formula, space group, system, method, remark, calculated VBM–CBM gap [eV], lab value
Al4 As1 P2 Sb1 (010), No. 8, 10.1-Å-thick slab, HSE06@PBE, -, 1.3, -
Al1 Ga1 In1 N3, No. 156, -, DFT-PBE, -, 0.7, -
Ag1 Cl2 Li1 (101̄0), No. 166, 5.4-Å-thick slab, HSE06@PBE, -, 4.0, -
B2 P1 Sb1, No. 115, -, GLLB-SC, -, 0.9, -
Al1 In3 Pt2 (010), No. 65, 18.8-Å-thick slab, DFT (LDA), -, 0.0, -
SrCa2F6, P-3m1, -, DFT-PBEsol, -, 7.0, -
C3 Si1, No. 115, -, GFN1-xTB (tight binding), -, 2.0, -
D019 WCo₃, -, -, AM05, -, 0.0, -
Al1 Ga1 N3 Sc1 (010), No. 44, 4.4-Å-thick slab, HSEsol, -, 2.9, -
Ge3 N8 Sn3, No. 174, -, AM05, -, 0.5, -
boron phosphide (BP), -, isolated sheet, HSE06@PBE, -, 1.4, -
gamma-alane, -, -, revPBE+D3(BJ), -, 3.5, "AlH3 (R-3c): optical gap 3.72 eV (powder, UV-vis diffuse reflectance absorption edge)"
2H-tungsten ditelluride, -, "isolated sheet, 2-layer stack", optB88-vdW, -, 0.9, "WTe2 (1T', 6-layer polytype): band gap 0.06 eV (quantum spin Hall monolayer on bilayer graphene/6H-SiC, scanning tunneling spectroscopy)"
In2PAs, P3m1, -, DFT-PBEsol, doubtful: the gap is so narrow that the bands may be crossed or inverted, 0.1, -
Hf1 S1 Se1, No. 156, "isolated sheet, 2-layer stack", PBE0@PBE, "doubtful: the k-mesh, or the interpolation on it, may be too coarse", 2.1, -
thallium(I) iodide (TlI), No. 225, "(001) face, 10.7-Å-thick slab", DFT-HSE06, -, 3.2, "bulk TlI (Cmcm): band gap 2.87 eV (single crystal, 2 K, polarised reflectance)"
Cl4 Mg1 Zn1, No. 12, "isolated sheet, thickness 1 layer", PBEsol+D3, -, 4.7, -
Si3Ge2Sn, Imm2, -, HSE06@PBE, -, 0.9, -
Mo1 S4 W1, No. 12, "isolated sheet, thickness 1 layer", HSE06@PBE, -, 2.4, "Mo1 S4 W1 (alloy, P63/mmc): band gap 2.2 eV (1 layer, 300 K, scanning tunnelling spectroscopy)"
rhenium (Re), No. 194, "(0001) face, 15.7-Å-thick slab", DFT-r2SCAN, -, 0.0, "bulk Re (phase not stated): band gap 0 eV (a metal, no gap)"
S1 Se1 Sn1, No. 186, -, HSE06@PBE, -, 1.4, "S1 Se1 Sn1 (alloy, P-3m1): band gap 1.59 eV (nanostructure, diffuse reflectance)"
orthorhombic germanium monosulfide, -, -, HSE06@PBE, -, 1.7, band gap 1.6 eV
zinc tin arsenide (ZnSnAs₂), No. 156, "(112̄0) face, 6.3-Å-thick slab", HSEsol, -, 0.5, "bulk ZnSnAs2 (I-42d): band gap 0.7 eV (polycrystal, thermal gap from Arrhenius slope of high-temperature conductivity)"
Rb2NaCoF6, Fm-3m, "(110) surface, 6.1 Å film", DFT-r2SCAN, -, 1.0, -